Computed values

V4TiO8 (C2/m); MACE-MPA-0 (machine-learned potential) (remark: not the ground state); shear modulus (Hill average): 46.69 GPa; Young's modulus (Hill average): 123.2 GPa; Poisson's ratio (Hill average): 0.319; longitudinal speed of sound in a polycrystal: 6.422 km/s; transverse speed of sound in a polycrystal: 3.312 km/s; elastic Debye temperature: 490.7 K
Nb2PtAl3 (Cmmm); PBEsol (remark: without LO-TO splitting); top optical phonon: 340 cm-1
SrThCl6 (R-3); r²SCAN; static permittivity: 7.0
Ga3P2As (P3m1), -0.75% biaxial strain in the (0001) plane; PBEsol; energy relative to the unstrained cell: 1.522 meV/atom; mean in-plane stress, positive in tension: -1.425 GPa
ordered Mg0.5Cd0.25Zn0.25O (Pmmm); GW (G0W0@r2SCAN); computed band gap: 2.69 eV
ordered Mg0.25Cd0.25Zn0.5Te (I-42m); PET-OMAD-S (machine-learned potential); energy of formation: -0.49 eV/atom
Y6In2GaP3 (C2/m), +0.5% biaxial strain in the (010) plane; PBEsol; density of states within about 0.4 eV of the Fermi level: 0.498 states/eV per atom; energy relative to the unstrained cell: 0.526 meV/atom; mean in-plane stress, positive in tension: 0.624 GPa
Li2BeSiTe4 (I-4), at 2 GPa; r²SCAN; static permittivity: 8.0
La4SeS3F4 (Fmm2); PBEsol; energy of formation: -3.06 eV/atom
LaHBr2 (R3m); PET-MAD-S 1.6+D3(BJ) (machine-learned potential); elastic constant C44: 6.23 GPa; Poisson's ratio (Hill average): 0.253
Al2B4AsP5 (Cm); HSE06; volume: 14.7 Å³/atom
TiWGe (I4mm); HSE06; bulk modulus: 204 GPa
Pd2CuAl3 (P-3m1); PBEsol; density of states within about 0.2 eV of the Fermi level: 0.214 states/eV per atom
ordered Ge0.75Si0.25 (P-4m2); r²SCAN; volume: 22.1 Å³/atom
TaPt (Pmma), -1% uniaxial strain along [001]; HSE06 (remark: without LO-TO splitting); top optical phonon: 178 cm-1
LaIr3Ge2 (P6/mmm); r²SCAN; density of states within about 0.2 eV of the Fermi level: 0.329 states/eV per atom; Drude plasma energy (mean over directions): 4.959 eV; Drude plasma energy (in the basal plane): 2.846 eV; Drude plasma energy (along c): 7.588 eV; resistivity times mean free path, ρλ (mean over directions): 17.54 10⁻¹⁶ Ω m²; resistivity times mean free path, ρλ (in the basal plane): 40.46 10⁻¹⁶ Ω m²
MgHf3N4 (Pm-3m), +1.2% shear strain between [001] and [110]; r²SCAN; lowest optical phonon at the zone centre (negative if imaginary): 139.5 cm⁻¹
ZnGaAsO (Pca2_1); SevenNet-l3i5 (machine-learned potential); bulk modulus: 72 GPa
Ti2Rh2Co3Ni (Fmmm), -1.2% uniaxial strain along [001]; r2SCAN+SOC; computed band gap: 0.00 eV
Rb2H2Te (C2/c); PBEsol; shear modulus (Hill average): 4.28 GPa; Young's modulus (Hill average): 11.55 GPa; Poisson's ratio (Hill average): 0.350; longitudinal speed of sound in a polycrystal: 2.351 km/s; transverse speed of sound in a polycrystal: 1.130 km/s
In2Al3N4As (R3m); PBEsol; volume: 14.1 Å³/atom
IrRh3 (Cmmm); HSE06; computed band gap: 0.00 eV
YGaF6 (Fm-3m); PET-MAD-S 1.6+D3(BJ) (machine-learned potential) (remark: without LO-TO splitting); top optical phonon: 648 cm-1
ZnSnAs2 (R3m); PET-OMat-S (machine-learned potential); energy of formation: -0.15 eV/atom; vs experimental value: ZnSnAs2 (I-42d): formation enthalpy = -58.6 kJ/mol
SrAl2Se4 (P4/nbm); PBEsol; hole mass (harmonic mean over directions): 0.712 m_e; shear modulus (Hill average): 21.02 GPa; Young's modulus (Hill average): 52.36 GPa; elastic constant C11: 52.67 GPa; elastic constant C12: 20.64 GPa; elastic constant C13: 18.14 GPa
AgAlTe2 (R-3m); HISS; computed band gap: 1.09 eV; vs experimental value: AgAlTe2 (I-42d): band gap = 2.35 eV
B27 FeB; PBEsol; net moment: 0.55 μB/atom; vs experimental value: saturation moment per atom = 0.56 μB (extrapolated to 0 K)
IrPt2Ag (Pmmm); vdW-DF-cx; density of states within about 0.2 eV of the Fermi level: 1.245 states/eV per atom; mean Fermi velocity: 2.647 10⁵ m/s; shear modulus (Hill average): 81.20 GPa; Young's modulus (Hill average): 218.8 GPa; Poisson's ratio (Hill average): 0.347; longitudinal speed of sound in a polycrystal: 4.298 km/s
MgAgAl (Cmcm); PBEsol; computed band gap: 0.00 eV
LiRh2Al (Fm-3m), on the lattice of MnRh2Al; PET-OMat-S (machine-learned potential) (remark: without LO-TO splitting); top optical phonon: 411 cm-1
Sc3AsS2 (Immm); HSEsol; volume: 18.0 Å³/atom
ordered Sr0.5Ca0.5Cd2Se3 (C2); PBEsol; mean electron mass: 0.10 m_e